With rVV10, we obtain for C<sub>4</sub>H<sub>5</sub>BrClN<sub>3</sub> (P-1) (under an applied pressure of 1.5 GPa) an atomic volume of 10.9 A^3/atom. Measurements on C4H5BrClN3 (P-1) at ambient pressure find a volume of 11.97 Å³/atom (158 K, diffraction).

With MACE-MPA-0 (machine-learned potential), we obtain for Cr<sub>2</sub>VNb<sub>2</sub>N<sub>5</sub> (P-1) (P-1 ordered phase) an atomic volume of 9.6 A^3/atom.

With HSE06, we obtain for MgBeSi2As4 (I-4) an atomic volume of 21.0 A^3/atom.

With PBEsol, we obtain for Cs<sub>2</sub>RbRuF<sub>6</sub> (I4/m) an atomic volume of 19.6 A^3/atom.

With r2SCAN, we obtain for triclinic silver dimolybdate (ε<sub>biax</sub> = +1% in the (100) plane) an atomic volume of 13.7 A^3/atom. Measurements on unstrained Ag2Mo2O7 (P-1) find a volume of 13.37 Å³/atom (diffraction).

Calculations on Cd<sub>5</sub>BeS<sub>3</sub>Te<sub>3</sub> (Cm) with SevenNet-l3i5+D3(BJ) (machine-learned potential) yield an atomic volume of 27.3 A^3/atom.

Calculations on Ba<sub>3</sub>Zn<sub>2</sub>Sn<sub>4</sub> (C2/m) (ε<sub>biax</sub> = +2% in the (001) plane) with HSE06 yield an atomic volume of 34.0 A^3/atom.

With SevenNet-l3i5 (machine-learned potential), we obtain for In<sub>2</sub>CN<sub>2</sub>O<sub>2</sub> (P-3m1) an atomic volume of 13.0 A^3/atom.

Calculations on SrAu<sub>2</sub>GeS<sub>4</sub> (I222) with SevenNet-l3i5 (machine-learned potential) (remark: doubtful: it relaxed to a cell whose proportions differ from the given one's by over 8%) yield an atomic volume of 25.7 A^3/atom.

With r2SCAN, we obtain for cubic titanium trialuminide (ε<sub>biax</sub> = +0.75% in the (001) plane) an atomic volume of 15.6 A^3/atom.

Calculations on TaW<sub>4</sub>MoC<sub>6</sub> (P3m1) with PET-MAD-S 1.6 (machine-learned potential) yield an atomic volume of 13.0 A^3/atom.

Calculations on Ni<sub>5</sub>AgIn<sub>9</sub> (P31m) (ε<sub>biax</sub> = +1% in the (0001) plane) with PBEsol yield an atomic volume of 18.2 A^3/atom.

Calculations on K<sub>2</sub>Li<sub>2</sub>HfTe<sub>4</sub> (C2/m) with HSE06 yield an atomic volume of 30.1 A^3/atom.

Calculations on NbIrCo<sub>2</sub> (Amm2) (uniaxial [010] strain of -2%) with r2SCAN yield an atomic volume of 12.8 A^3/atom.

Calculations on Fe<sub>2</sub>CoAlC (P4/mmm) (under an applied pressure of 6 GPa) with LDA (remark: doubtful) yield an atomic volume of 9.5 A^3/atom.

Calculations on SrFeAlSe<sub>4</sub> (P4/nbm) (under an applied pressure of 1 GPa) with PBEsol yield an atomic volume of 24.8 A^3/atom.

With GFN1-xTB (tight binding), we obtain for rock-salt TiC (Fm-3m) (+0.5% uniaxial strain along [110]) an atomic volume of 9.8 A^3/atom. Measurements on unstrained TiC (Fm-3m) find a volume of 10.13 Å³/atom (diffraction).

With rVV10, we obtain for monosilane (SiH<sub>4</sub>) (I-43m) (remark: doubtful: two programs disagree under rVV10) an atomic volume of 12.7 A^3/atom.

Calculations on Y4As3Bi (Cmmm) with PBEsol yield an atomic volume of 25.3 A^3/atom.

Calculations on ScAg<sub>2</sub>O<sub>4</sub> (I4<sub>1</sub>/a) with PBEsol yield an atomic volume of 11.3 A^3/atom.

Calculations on YGaO3 (R3c) with PBEsol yield an atomic volume of 11.2 A^3/atom.

With CHGNet 0.3.0 (machine-learned potential), we obtain for La<sub>3</sub>B<sub>2</sub>C<sub>2</sub>N<sub>2</sub> (C2/m) an atomic volume of 16.1 A^3/atom.

With rMS-RPBEl, we obtain for Y3Pd2Al7 (R-3m) an atomic volume of 19.1 A^3/atom.

With r2SCAN, we obtain for Nb<sub>2</sub>Se<sub>5</sub> (Pmma) an atomic volume of 26.3 A^3/atom.